Relaxed structures from a DFT study of Re on In's site in InN (P63mc)

They can include metastable forms and reference structures, such as a clean host or a free molecule. Learned potentials proposed many of the starting structures, and made any amorphous part.

A periodic cell (In35N36Re, charge +2, net moment 2 μB), relaxed in DD-RSH-CAM:
72
Lattice="10.6423 0 0 5.3212 9.2165 0 0 0 11.4437" pbc="T T T"
In 3.567 2.084 0.005
In 7.09 2.082 0.005
In 8.842 5.125 0.007
In 12.455 5.116 0.003
In 7.085 8.164 0.007
In 10.653 8.197 0.01
In 14.217 8.172 0.002
N 10.646 2.044 1.897
N 3.552 2.049 2.155
N 7.094 2.052 2.156
N 5.323 5.118 2.161
N 8.866 5.12 2.155
N 12.423 5.117 2.153
N 7.098 8.186 2.155
N 10.646 8.19 2.17
N 14.195 8.185 2.153
In 1.803 1.007 2.823
In 8.842 1.005 2.824
In 10.644 4.125 2.821
In 5.323 1.02 2.863
In 3.554 4.097 2.866
In 7.091 4.098 2.868
In 5.323 7.161 2.865
In 8.876 7.169 2.866
In 12.416 7.166 2.862
N 1.772 1.031 4.981
N 5.329 1.03 5.029
N 8.884 1.031 4.982
N 3.554 4.098 5.03
N 7.107 4.099 5.033
N 10.649 4.09 4.979
N 5.332 7.175 5.03
N 8.876 7.171 5.032
N 12.427 7.17 5.028
In 3.551 2.051 5.706
In 7.106 2.051 5.708
In 10.649 2.052 5.68
In 5.329 5.124 5.712
In 8.88 5.122 5.71
In 12.421 5.121 5.705
In 7.103 8.2 5.71
In 10.653 8.197 5.714
In 14.199 8.198 5.705
N 10.643 2.044 7.85
N 3.538 2.039 7.894
N 7.107 2.04 7.898
N 5.324 5.118 7.882
N 8.884 5.113 7.9
N 12.407 5.112 7.893
N 7.099 8.204 7.898
N 10.646 8.191 7.886
N 14.192 8.2 7.893
In 1.759 1.034 8.539
In 8.886 1.028 8.529
In 10.647 4.073 8.534
In 5.323 1.019 8.562
In 3.552 4.095 8.561
In 7.095 4.096 8.562
In 5.324 7.163 8.562
In 8.877 7.17 8.563
In 12.415 7.168 8.561
N 5.328 1.031 10.746
N 3.558 4.101 10.732
N 7.105 4.101 10.733
N 5.331 7.171 10.733
N 8.88 7.173 10.744
N 12.427 7.168 10.745
N 1.596 1.141 10.812
N 9.058 1.132 10.813
N 10.653 3.88 10.812
Re 10.646 2.049 11.411
In 5.329 5.123 11.439

A periodic cell (In35N36Re, charge +3, net moment 1 μB), relaxed in DD-RSH-CAM with forces of up to 0.15 eV/Å left:
72
Lattice="10.6423 0 0 5.3212 9.2165 0 0 0 11.4437" pbc="T T T"
In 3.589 2.099 0.018
In 7.072 2.103 0.01
In 8.826 5.14 0.007
In 12.48 5.13 0.016
In 7.091 8.142 0.005
In 14.224 8.142 0.007
In 10.658 8.202 0.014
N 10.649 2.047 1.843
N 8.869 5.122 2.143
N 7.101 8.185 2.141
N 14.2 8.185 2.148
N 3.551 2.052 2.16
N 7.098 2.055 2.152
N 5.325 5.119 2.157
N 12.424 5.114 2.156
N 10.651 8.194 2.17
In 1.83 0.985 2.837
In 8.801 0.981 2.849
In 10.64 4.156 2.837
In 5.323 1.019 2.871
In 3.559 4.1 2.877
In 7.091 4.104 2.872
In 5.328 7.158 2.869
In 8.884 7.173 2.865
In 12.414 7.167 2.869
N 1.774 1.03 4.984
N 5.332 1.032 5.033
N 8.884 1.03 4.988
N 3.554 4.098 5.035
N 7.108 4.099 5.032
N 10.65 4.09 4.985
N 5.333 7.175 5.029
N 8.879 7.172 5.027
N 12.43 7.171 5.03
In 3.555 2.053 5.708
In 7.103 2.057 5.713
In 10.651 2.051 5.674
In 5.33 5.124 5.71
In 8.877 5.126 5.707
In 12.426 5.123 5.708
In 7.105 8.193 5.706
In 10.655 8.198 5.712
In 14.202 8.191 5.71
N 3.536 2.036 7.901
N 7.107 2.04 7.908
N 10.639 2.039 7.85
N 5.321 5.114 7.879
N 8.881 5.113 7.898
N 12.405 5.109 7.9
N 7.1 8.198 7.897
N 10.649 8.191 7.883
N 14.193 8.198 7.904
In 1.758 1.026 8.501
In 8.883 1.026 8.502
In 10.642 4.072 8.502
In 5.321 1.014 8.56
In 3.552 4.095 8.555
In 7.092 4.1 8.553
In 5.327 7.156 8.552
In 8.883 7.171 8.552
In 12.41 7.166 8.559
N 5.331 1.032 10.746
N 3.558 4.102 10.729
N 7.111 4.109 10.726
N 5.339 7.175 10.725
N 8.888 7.178 10.735
N 12.428 7.171 10.745
N 1.554 1.207 10.819
N 10.686 3.808 10.806
N 9.091 1.158 10.867
Re 10.641 2.045 11.427
In 5.333 5.126 11.438
